Computed values

[DFT-PBEsol] rhombohedral Hf3Se8Ti [R-3m]: theoretical band gap = 0.00 eV
[HSE03] orthorhombic Ca3OSi [Imma], -4.5% biaxial strain in the (010) plane, other dimensions held: theoretical band gap = 0.00 eV [observed: unstrained Ca3OSi (Imma): band gap 0.87 eV (powder, diffuse reflectance)]
[DFT-HSE06] monoclinic Hg2PbS2Se [C2], on the lattice of CdHg2S2Se: theoretical band gap = 1.37 eV
[DFT-HSE06] SrZrBiSbO8 [Cm]: theoretical band gap = 2.04 eV
[DFT-r2SCAN] tetragonal RhZr2 [I4/mmm]: theoretical band gap = 0.00 eV [observed: RhZr2 (I4/mcm): band gap 0 eV (a metal, no gap)]
[TASK] rhombohedral Ag2As2CaLi2 [R-3m]: theoretical band gap = 0.20 eV
[DFT-PBEsol] rhombohedral NiTiV3Zr [R3m], on the lattice of ZrTiV3Ir: theoretical band gap = 0.00 eV
[DFT-PBEsol] cubic BaNbO6SrTa [F-43m]: theoretical band gap = 0.00 eV
[DFT-r2SCAN] rhombohedral CdHg3Te7Zn3 [R3m], -1.2% biaxial strain in the (0001) plane: theoretical band gap = 0.31 eV
[DFT-HSE06] SnGe5Se12 [C2], +1% uniaxial strain along [100]: theoretical band gap = 2.54 eV
[DD-r2SCANH] BeSc2SiN4 [I-42m], on the lattice of BeAl2SiN4: theoretical band gap = 2.27 eV
[DD-PBE0] monoclinic Ag2Se3Si [Cc], at 1.5 GPa: theoretical band gap = 1.76 eV
[BLYP+D3(BJ)] C8H8N2O2 [C2/c], at 4.5 GPa: theoretical band gap = 2.24 eV
[DFT-r2SCAN] hexagonal AlC2Cr2Ti [P6_3/mmc], +2% uniaxial strain along [0001]: theoretical band gap = 0.00 eV
[HSE06+D3] trigonal GaIn2SSe2 [P3m1], at 1 GPa (remark: doubtful: the cell may not be fully relaxed): theoretical band gap = 1.43 eV
[rVV10] Si2SbTe2Se [Pm], on the lattice of Ge2SbTe2Se: theoretical band gap = 0.00 eV